First-principles data

Formula  Space group  System  Functional  Remark  Result  measured
Co  P4132  -  SevenNet-l3i5 (machine-learned potential)  -  average volume per atom 11.2 A^3/atom  Co (Fm-3m): volume = 11.13 Å³/atom (291 K, diffraction)
Ba3P4  Fdd2  on the lattice of Sr3P4  PBE  doubtful: the gap is so narrow that the bands may be inverted  direction-averaged hole mass mh (harmonic mean) 1.212 mₑ  -
InBSb2  P-4m2  +2% isotropic strain within the (001) plane  PET-OMAD-S (machine-learned potential)  -  average volume per atom 25.7 A^3/atom  -
BiNbC2  P63mc  at a pressure of 0.5 GPa  LDA  doubtful: the gap is so narrow that the bands may be inverted  direction-averaged hole mass mh (harmonic mean) 0.340 mₑ  -
BN  F-43m  +3% uniaxial strain along [111]  LDA  -  lowest optical-branch frequency at the BZ center (negative for an imaginary mode) 983.0 cm⁻¹  -
ordered ReS1.5Te0.5  P3m1  -  PBE+D3(BJ)  -  net spin moment 0.08 μB per atom  -
fluorite HfO2  -  at a pressure of 9 GPa  GW (G₀W₀@PBEsol)  -  calculated E_gap 5.44 eV  HfO2 (phase not stated) at ambient pressure: band gap = 5.8 eV (approximate value)
PbAgOF  P4/nmm  -  PBEsol  -  calculated E_gap 0.93 eV  -
TiO2  Fd-3m  -  PBE+U  -  average volume per atom 25.7 A^3/atom  TiO2 (P42/mnm): volume = 10.40 Å³/atom (diffraction)
InNaSe  P4/mmm  -  SevenNet-l3i5 (machine-learned potential)  -  formation energy -0.48 eV per atom  -
Mo3WSe8  -  sheet  rev-vdW-DF2  -  ionization energy 5.31 eV  -
BiSbSe3  -  isolated sheet  PBEsol  without LO-TO splitting  highest Γ-point phonon frequency 201 cm⁻¹  -
Ta2O5  P-1  -  PBEsol  -  average volume per atom 13.8 A^3/atom  Ta2O5 (Pmmm): volume = 12.73 Å³/atom (diffraction)
Sr2HfTiO6  Pmm2  -  PBE  doubtful  direction-averaged hole mass mh (harmonic mean) 1.304 mₑ  -
LiAg3  Pm-3m  -  LDA  -  average volume per atom 15.4 A^3/atom  -
BeMnPCl  Cm  -  LDA  doubtful: the gap is so narrow that the bands may be inverted  direction-averaged hole mass mh (harmonic mean) 0.775 mₑ  -